{"compound": "rocksalt silver bromide", "space_group": "Fm3̄m", "system": "Te_Br center, site fraction 1/16", "method": "MACE-MPA-0 (machine-learned potential)", "substitution energy [eV]": 0.92}
{"compound": "Si2CGe", "space_group": "P-4m2", "method": "GGA-PBE", "lattice constant a [Å]": 3.464, "lattice constant c [Å]": 5.142}
{"compound": "TiNbCN", "space_group": "P3m1", "system": "B substituting for C, 11.1% B", "method": "r²SCAN", "density of states within about 0.4 eV of the Fermi level [states/eV per atom]": 0.600}
{"compound": "Ga2 In2 Se3 Te1", "space_group": "R3m", "method": "optB88-vdW", "calculated gap between filled and empty levels [eV]": 0.000}
{"compound": "germanium(111) surface", "system": "d_slab = 6.5 Å, hydrogen termination", "method": "GGA-PBEsol", "surface energy relative to the bulk and H2 molecules [J/m²]": 0.304}
{"compound": "In2 Se1 Te1(110) surface", "space_group": "P4/mmm", "system": "slab thickness = 12.2 Å", "method": "AM05", "work function [eV]": 4.45}
{"compound": "S1 Se1 Zn2(112̄0) surface", "space_group": "R3m", "system": "slab thickness = 5.8 Å", "method": "DFT-LDA", "calculated smallest direct gap [eV]": 2.071}
{"compound": "1T-germanium diiodide", "system": "ultrathin sheet, 4 monolayers", "method": "DFT-LDA", "ionization energy [eV]": 6.13}
{"compound": "bismuth selenoiodide", "space_group": "Pnma", "method": "MS2", "volume [Å³ per atom]": 33.8, "lab value": "volume = 32.34 Å³/atom (293 K, diffraction)"}
{"compound": "Hf1 Pt1 S2 Te2", "space_group": "Pm", "system": "ultrathin sheet, 2 monolayers", "method": "DFT-LDA", "density of states within about 0.2 eV of the Fermi level [states/eV per atom]": 0.255}
{"compound": "Cs2ZrI6", "space_group": "Fm-3m", "method": "WC", "remark": "doubtful: it includes the strain energy of another functional's geometry", "formation energy [eV per atom]": -1.46}
{"compound": "Hf4C3N", "space_group": "Pm-3m", "method": "GGA-PBE", "bulk modulus [GPa]": 249}
{"compound": "arsenic tritelluride", "space_group": "C2/m", "system": "Teᵢ (q = 0) center, simulation box of 30 atoms", "method": "PBE+D3(BJ)", "largest shift of a host atom [Å]": 1.001}
{"compound": "Ge3 O4 Zn1", "space_group": "Pmm2", "method": "mBJ", "hole mass (harmonic mean over directions) [m_e]": 0.816}
{"compound": "Cl6 Mn1 Sn1", "space_group": "R3", "method": "GGA-PBE", "electron effective mass [electron masses]": 1.21}
{"compound": "gamma-yttrium pyrosilicate(010) surface", "space_group": "P2₁/c", "system": "slab thickness = 10.8 Å", "method": "HSE06@PBE", "ionization energy [eV]": 7.70}
{"compound": "Mo1 N2 W1", "space_group": "P3m1", "system": "O_N center (site 4 of 4), doped with 6.25% oxygen", "method": "WC", "density of states within about 0.4 eV of the Fermi level [states/eV per atom]": 0.408}
{"compound": "As1 Ga3 N1 P1", "space_group": "P3m1", "system": "S_As center, site fraction 1/4", "method": "vdW-DF-cx", "remark": "doubtful: it includes the strain energy of another functional's geometry", "substitution energy [eV]": -1.06}
{"compound": "YAlO3", "space_group": "R-3c", "system": "(11-20) surface, 10.5 Å film", "method": "HSE06@PBE", "electron affinity [eV]": 2.03}
{"compound": "As3 Ga5 In1 P3", "space_group": "Cm", "method": "GGA-PBEsol", "mean distance from In to its 4 nearest neighbours [Å]": 2.527, "mean distance from Ga to its 4 nearest neighbours [Å]": 2.417}
{"compound": "rocksalt zinc selenide", "method": "GGA-PBEsol", "highest zone-centre vibration of the computed cell [cm⁻¹]": 170.6}
{"compound": "B1 hafnium nitride", "system": "Hᵢ (q = 0) center, 32-atom cell, Hf-rich growth conditions", "method": "PET-OMAD-S (machine-learned potential)", "formation energy [eV]": 1.40}
{"compound": "alpha-silicon nitride", "space_group": "P31c", "system": "S_N center (site 4 of 4), site fraction 1/16", "method": "GGA-PBEsol", "substitution energy [eV]": 4.72}
{"compound": "NaCl-type gadolinium antimonide(001) surface", "system": "slab thickness = 15.3 Å", "method": "DFT-LDA", "mean distance to the nearest neighbour [Å]": 3.031, "distance between the film's outermost nuclei [Å]": 12.42, "shortest distance between two atoms [Å]": 2.989}